Computed values

MACE-MPA-0 (machine-learned potential) run on HfTiN (Cmmm) finished: V/N = 14 Å3/atom
PBE run on Hf2ZrSnO8 (Pmm2) finished: V/N = 12 Å3/atom
PBE run on CuZn2O3 (C2) (remark: doubtful) finished: V/N = 12 Å3/atom
r2SCAN run on Au3In4Sn2 (P-3m1) finished: V/N = 24 Å3/atom
SevenNet-0 (machine-learned potential) run on Sr4RuIrO8 (C2/m) finished: V/N = 14 Å3/atom
SevenNet-0 (machine-learned potential) run on ordered In0.6Al0.4As (Cm), (001) biaxial strain, ε = -0.75% finished: V/N = 27 Å3/atom
PET-MAD-S 1.6 (machine-learned potential) run on CaMg2Sb2 (P-3m1), (10-10) biaxial strain, ε = +2.4% finished: V/N = 29 Å3/atom; vs experimental value: unstrained CaMg2Sb2 (P-3m1): volume = 28.51 Å³/atom (diffraction)
SevenNet-l3i5 (machine-learned potential) run on Mg3Al2O6 (R3m), at 8 GPa finished: V/N = 10 Å3/atom
rev-vdW-DF2 run on Mo2TiS6 (C2/m) finished: V/N = 18 Å3/atom
PBEsol+D3(BJ) run on HgCl (Fm-3m) finished: V/N = 24 Å3/atom; vs experimental value: HgCl (I4/mmm): volume = 27.35 Å³/atom (diffraction)
PBEsol run on Ge3C (P-6m2) finished: V/N = 17 Å3/atom
PBEsol run on Au3InSb (P2/m), uniaxially strained by +1.5% along [001] finished: V/N = 22 Å3/atom